Computed values

GAM predicts that Ba3Zn2P4 in C2/m, no. 12 has a calculated band gap of 0.00 eV.

DD-RSH-CAM predicts that YGa3N4 in R3m has a calculated band gap of 2.75 eV.

HSE gives YCu4Si2 in I4/mmm, no. 139 a calculated band gap of 0.00 eV.

In experiments on unstrained PdTe (P63/mmc), the band gap is 0 eV (a metal, no gap). HSE gives kotulskite (PdTe) in P63/mmc (-2.25% uniaxial strain along [0001]) a calculated band gap of 0.00 eV.